ordered CuI₀.₅Br₀.₅ [I4̄2d]; r2SCAN+rVV10; density 5.68 g/cm^3; formation energy ΔEcp relative to the most competing phases 44 meV atom⁻¹; atomization energy per atom 3.03 eV/atom
clinopyroxene CaZnGe2O6 [C2/c]; r²SCAN; formation enthalpy -2.15 eV/atom
Ti2Ag2Al [I4/mmm]; r2SCAN, for the best-conducting or the mean polarisation (remark: above a zero of ε1 at 1.46 eV that is too damped to count); lowest plasmon excitation energy (polarization-averaged or polarized along the best-conducting direction) 12.45 eV
Pb₂GaNbO₆ (lead gallium niobium oxide) [Amm2]; r²SCAN; electron effective mass m* 1.69 mₑ
Mg-Cu-Ga compound MgCuGa [Imma]; r²SCAN; integrated solar absorptance A_sol of an optically flat surface 26 %; localized surface plasmon resonance quality factor −ε1/ε2 at 532 nm 0.93; reflectance R at λ = 532 nm 73 %; visible light transmittance of a film 10 nm thick 16 %
K-Tl-Bi compound K₂TlBi₂ [Pnma], temperature: 300; r2SCAN+rVV10; lattice thermal conductivity κL in the c direction at 300 K from the phonon BTE with the r2SCAN functional 0.21 W/(m·K)
K2SeF6 [P-3m1]; r2SCAN with independent particles and HSE06's gap, at 589 nm; refractive-index anisotropy Δn at 589 nm (when below the direct energy gap) 0.026; real part of the refractive index at 589 nm (provided the direct gap exceeds the photon energy) 1.66
LiGa₂SbSe₂ [I4̄m2]; HSE; average volume per atom 25.3 Å³/atom
YAgPo2 [P3m1]; r2SCAN with spin-orbit coupling; r²SCAN single-axis weight of the spin polarisation at the bottom of the conduction band 50 %; conduction-band-edge spin splitting calculated with r²SCAN 59 meV; r²SCAN spin-splitting energy ΔE at the VBM 1 meV; linear spin-splitting coefficient at the conduction band minimum (r2SCAN) 1.90 eV Å; VBM k-linear spin-splitting strength (r2SCAN+SOC) 0.06 eV Å
RaTeCl₆ [R3̄m]; r2SCAN+rVV10; total magnetic moment per atom 0.00 μB per atom
Li₂CdTiO₄ (lithium cadmium titanium oxide) [I4̄2m]; r²SCAN; total magnetic moment per atom 0.00 μB per atom
Na-In-Pb compound NaInPb₆ [P6̄m2]; linear response in r2SCAN; electron-phonon mass enhancement parameter λ at the r2SCAN level 1.44
RhPS₄ [C2/m]; derived from perturbation theory for the dielectric response (r2SCAN); Δn (in-plane) 0.025
Bi2Si2O7 [C2/m]; BEEF-vdW; density 6.10 g/cm^3
HgAsO₃ [R3]; r²SCAN; total magnetic moment per atom 0.00 μB per atom
Mg₂Rh₅GeB₂ [P4/mbm]; r²SCAN; average volume per atom 12.7 Å³/atom; vs measured: volume 12.61 Å³/atom (diffraction)
LiGaH4 [I-4]; r²SCAN; density 1.58 g/cm^3; formation energy ΔEcp relative to the most competing phases 23 meV atom⁻¹; atomization energy per atom 2.43 eV/atom
SnI₂O₆F₂ [P2₁]; r2SCAN+rVV10; total magnetic moment per atom 0.00 μB per atom
NaSrSb [P4/nmm]; r2SCAN+rVV10; total magnetic moment per atom 0.00 μB per atom
Rh-Pd-Be compound RhPdBe₂ [Fm3̄m]; GGA-PBEsol; electron-phonon-coupling-weighted log-average phonon energy 25.3 meV; electron–phonon coupling constant times mean square phonon energy 187 meV²
Sr3Sb2O2Te4 [C2/m]; r2SCAN+rVV10; formation enthalpy -1.58 eV/atom
K₂Ca(SO₄)₂ [R3̄m]; r²SCAN; formation enthalpy -2.20 eV/atom
La₃Bi₃Te₂ (lanthanum bismuth telluride) [I4/mmm], wavelength: 633, thickness: 10; r²SCAN; metric chroma (C*) 9; integrated solar absorptance A_sol of an optically flat surface 53 %; visible light transmittance of a 10 nm thick film 32 %; width of the photon-energy range with indefinite permittivity 1.10 eV
CaPd₃P (calcium palladium phosphide) [Aea2]; r²SCAN; formation enthalpy -0.85 eV/atom
indium trifluoride [R3̄c]; HSE; formation enthalpy -2.66 eV/atom; vs measured: formation enthalpy -1189 kJ/mol
TcSb₂ (technetium antimonide) [I4/mcm]; r²SCAN; formation enthalpy 0.08 eV/atom
ScAlMoO6 [P321]; r2SCAN+U; density 4.61 g/cm^3; formation energy ΔEcp relative to the most competing phases 74 meV atom⁻¹
Nb-Ni-Ga compound NbNi₅Ga₄ [P6₃/mmc]; r²SCAN; total magnetic moment per atom 0.00 μB per atom
Ca₂PbCl₆ (calcium lead chloride) [Pnnm]; GGA-PBEsol; calculated lowest direct bandgap 4.39 eV
BaMg₄B₅ (barium magnesium boride) [P4/mmm]; r²SCAN; average volume per atom 16.2 Å³/atom
CsIBr [I4/mmm]; r2SCAN+rVV10; total magnetic moment per atom 0.00 μB per atom
Sr₂Ge₂TeO₉ [I222]; r²SCAN; e33,max 0.58 C/m2; d33,max 5.8 pC/N; maximum longitudinal piezoelectric voltage coefficient 57.7 mV m/N; maximum shear-mode piezoelectric charge coefficient 14.6 pC/N; hydrostatic piezoelectric coefficient dh 0.0 pC/N; max. k_t² 2.2 %